First-principles data

formula & space group & case & experiment & functional & remark & result \\
\hline
MoCoGe & P-62m & - & - & MACE-MPA-0 (machine-learned potential) & - & elastic constant C$_{44}$ 104.6 GPa; Poisson's ratio (Voigt–Reuss–Hill average) 0.353; longitudinal sound velocity v$_l$ (polycrystalline) 5.723 km/s; isotropic aggregate V$_S$ 2.727 km/s; Θ$_D$ (elastic) 385.9 K \\
Heusler MgNi2In & Fm-3m & - & - & PBE & - & atomic volume 15 Å³/atom \\
tetragonal Sr$_2$PbSnO$_6$ & P4/mmm, no. 123 & - & - & MACE-MPA-0 (machine-learned potential) & - & min. optical phonon freq. at Γ (imag. as negative) -79.38 1/cm \\
rhombohedral LaFeO$_3$ & R$\bar{3}$c, no. 167 & at a pressure of 12 GPa & LaFeO3 (Pnma) at ambient pressure: ordered moment 4 μB (for Fe, 290 K, neutron powder diffraction) & PBE & - & average DOS within approximately ±0.2 eV of the Fermi level 0.517 states/eV per atom; spin polarization around the Fermi energy -66.33 %; maximum spin magnetic moment on a single atom 2.313 μB \\
SnGe2O6 & C2 & - & - & SevenNet-l3i5 (machine-learned potential) & - & min. optical phonon freq. at Γ (imag. as negative) 100.4 1/cm \\
2H-Ge & - & - & highest zone-centre phonon 299 cm⁻¹ (4-layer polytype, powder, Raman) & PBEsol & without LO-TO splitting & top zone-centre optical mode 289 1/cm \\
57R-SiC & R3m & - & SiC (phase not stated): formation enthalpy -66.2 kJ/mol (298 K) & SevenNet-l3i5+D3(BJ) (machine-learned potential) & - & E$_f$ -0.3 eV per atom \\
half-Heusler YNiBi & F-43m & - & - & PET-OMat-S (machine-learned potential) & - & atomic volume 23 Å³/atom \\
tetragonal LaTiSi & I4$_1$md, no. 109 & - & - & LAK & - & average DOS within approximately ±0.2 eV of the Fermi level 1.233 states/eV per atom \\
SrBiO2I & Cmcm & -0.5% uniaxial strain along [100] & - & PBEsol+D3 & - & hole effective mass m$_h$* harmonically averaged over directions 1.727 m_e; ΔE vs. the undeformed cell 0.171 meV/atom; uniaxial stress (tension positive) -0.500 GPa \\
rhombohedral Y$_2$ScGaN$_4$ & R3m, no. 160 & - & - & PBEsol & without LO-TO splitting & top zone-centre optical mode 606 1/cm \\
hexagonal AuAg$_3$In$_2$ & P$\bar{6}$m2, no. 187 & +3.6% isotropic strain within the (0001) plane & - & PBEsol & - & length of lattice vector a 4.897 Å; cell length c 5.624 Å; density 10.67 g/cc; average nearest-neighbor distance 2.804 Å; minimum first-shell coordination distance d$_{min}$ of Ag 2.787 Å; maximum first-shell bond length around silver 3.163 Å \\
Ge3Si & R3m & - & - & PBE & - & E$_f$ 0.0 eV per atom \\
rhombohedral KNCO & R3m, no. 160 & - & - & LDA & doubtful & hole effective mass m$_h$* harmonically averaged over directions 2.567 m_e \\
trigonal CdSiAs$_2$ & P3m1, no. 156 & at a pressure of 3 GPa & - & LDA & - & ΔV/V -4.352 % \\
tetragonal Na$_3$In & I4/mmm, no. 139 & - & - & WC & - & average DOS within approximately ±0.2 eV of the Fermi level 0.550 states/eV per atom; mean Fermi speed 5.728 10⁵ m/s \\